DFT results

[GGA-PBEsol] AsSeI in P21/c: V/N = 29.9 Å³ per atom [lab value: volume = 30.09 Å³/atom (diffraction)]
[PBE+D3] HoFeO3 in Pnma: V/N = 11.1 Å³ per atom [lab value: volume = 11.22 Å³/atom (diffraction)]
[BEEF-vdW] α-CoI2: V/N = 33.9 Å³ per atom
[vdW-DF3-opt2] C15 YFe2 in Fd-3m: V/N = 15.4 Å³ per atom